First-principles data

Q: What does BEEF-vdW give for catangasite (CTGS)?
A: The incompressibility is 98 GPa.

Experiment gives SnZrS3 (Pnma) a highest zone-centre phonon of 331.5 cm⁻¹ (single crystal, 5 K, Raman).
Task: estimate the vdW-DF-cx result for SnZrS₃ (Pnma) (remark: without LO-TO splitting).
Answer: highest-frequency Γ mode without LO–TO splitting 334 cm^-1